When Fe0.5Ni0.5 (alloy, Fm-3m) is measured, the saturation moment per atom is 1.69 μB (experimental value quoted from Swartzendruber et al.). According to DFT-PBEsol, NiFe (P42/mmc) (started as Pmmm) has a magnetic moment of 1.60 μB/atom. According to rMS-RPBEl, Nb4CrMn3 (P4/mmm) has a magnetic moment of 0.03 μB/atom.